formula & symmetry & case & theory & remark & result & experiment \\
\hline
MgSnBi2 & R3m & - & PET-MAD-S 1.6 (machine-learned potential) & - & E_f -0.04 eV per atom & - \\
ordered LiCl0.5I0.5 & Amm2, orthorhombic & - & rev-vdW-DF2 & - & average volume per atom 24.0 Å3/atom & - \\
BaSnO2S & P4/mmm, tetragonal & - & MACE-MPA-0 (machine-learned potential) & without LO-TO splitting & ω_max(Γ) 365 cm^-1 & - \\
SnReSe2Te2 & Pm & at 1.5 GPa & r²SCAN & - & density of states N(E) averaged over approximately E_F ± 0.2 eV 0.426 states/eV per atom & - \\
ordered Hf0.6Zr0.4C & C2/m, monoclinic & uniaxial strain ε = +0.8% along [001] & GGA-PBE & - & longest C bond length in the first coordination shell 2.353 Å; average lateral strain -0.169 % & - \\
Cu2CdTiS4 & I-42m & -0.75% biaxial strain in the (110) plane & HSEsol & - & calculated direct band gap 1.889 eV & - \\
MgNb2O6 & Cmmm, orthorhombic & - & GGA-PBEsol & doubtful: it includes the strain energy of another functional's geometry & E_f -2.74 eV per atom & MgNb2O6 (Pbcn): formation enthalpy = -2576 kJ/mol (powder, DSC heat of reaction of MgO with Nb2O5) \\
Bi2RuFeO6 & R3 & -2% biaxial strain in the (0001) plane & GGA-PBEsol & - & perpendicular strain ε_⊥ along the (0001) normal 3.946 % & - \\
BAl2P2As & Imm2, orthorhombic & - & GGA-PBEsol & - & average volume per atom 18.0 Å3/atom & - \\
Cd2SnSe3 & P-3m1 & - & LDA & - & E_f -0.47 eV per atom & - \\
Zr2CrSi6 & C222, orthorhombic & - & PET-OMat-S (machine-learned potential) & without LO-TO splitting & ω_max(Γ) 406 cm^-1 & - \\
Cd4HgSSe4 & R3m, rhombohedral & 2 GPa & Stillinger-Weber (force field) & - & average volume per atom 26.3 Å3/atom & - \\
L12 TaIr3 & Pm-3m, cubic & - & GGA-PBEsol & without LO-TO splitting & ω_max(Γ) 179 cm^-1 & - \\
ThCo2Ge2 & P4/nmm, tetragonal & magnetic moments reversed on every other (100) plane & r²SCAN & doubtful & magnetic moment 0.00 μB per atom & - \\
TiVSi & R3m, rhombohedral & 12 GPa & GGA-PBEsol & - & average volume per atom 14.2 Å3/atom & - \\
FeB5Si4 & R3m, rhombohedral & - & GGA-PBE & - & E_f 0.28 eV per atom & - \\
LuYAl2O6 & R32, rhombohedral & 3 GPa & MACE-MPA-0 (machine-learned potential) & - & average volume per atom 10.0 Å3/atom & - \\
HfSiC2 & R3m, rhombohedral & - & r²SCAN & - & average volume per atom 13.1 Å3/atom & - \\
GaB2N2P & P3m1, trigonal & 10 GPa & LDA & - & wavenumber of the lowest-lying optical phonon at the Brillouin zone centre (negative if imaginary) 149.5 cm^-1 & - \\
Na3LiNb4O12 & C2, monoclinic & +1.5% biaxial strain parallel to (001) & HSE06@PBE & - & calculated VBM–CBM gap 5.64 eV & - \\
bcc Sc & - & - & GGA-PBE & - & c44 32.01 GPa; ν (Hill average) 0.408 & Sc (α, P63/mmc): Poisson's ratio = 0.279 \\
Sn2SSe3 & P2/m & +3.6% biaxial strain in the (001) plane, other dimensions held & PBE+D3(BJ) & - & CBM effective mass 0.08 m₀ & - \\
SiGa & P63/mmc & - & PET-OMAD-S (machine-learned potential) & - & total-energy difference E − E_I-4m2 88.71 meV atom⁻¹ & - \\
InGa3O6 & R3 & +2.4% uniaxial strain along [0001] & PET-OMAD-S (machine-learned potential) & - & wavenumber of the lowest-lying optical phonon at the Brillouin zone centre (negative if imaginary) 132.5 cm^-1 & - \\